Calculated properties

Calculations on W₂MoSe₆ (space group P-6m2, no. 187) (at 1.5 GPa) with GFN1-xTB (tight binding) yield a volume of 19.1 Å3/atom.
As measured, CO2 (Pa-3) has a volume of 14.82 Å³/atom (150 K, diffraction). With r2SCAN+D3(BJ), we obtain for CO2-III (space group Cmce) (remark: doubtful: two programs disagree under rVV10) a volume of 13.9 Å3/atom.
With rVV10, we obtain for Ga₅In₃N₇As (space group P3m1, no. 156) a volume of 14.9 Å3/atom.
Calculations on LaTiNO₂ (space group I2₁2₁2₁, no. 24) (+1% biaxial strain in the (001) plane) with DFT (PBEsol) yield a volume of 12.2 Å3/atom.
With PET-OMat-S (machine-learned potential), we obtain for RhCoNi₂Al₄ (space group Amm2, no. 38) a volume of 12.4 Å3/atom.
With PET-MAD-S 1.6 (machine-learned potential), we obtain for Au₈Zn₂Ga (space group C2/m, no. 12) a volume of 17.1 Å3/atom.
With PET-OMat-S (machine-learned potential), we obtain for La₃Au₃Sb₄ (space group I-43d, no. 220) a volume of 26.8 Å3/atom.
With r2SCAN+rVV10, we obtain for PtS₂F₂ (space group C2/m, no. 12) a volume of 18.7 Å3/atom.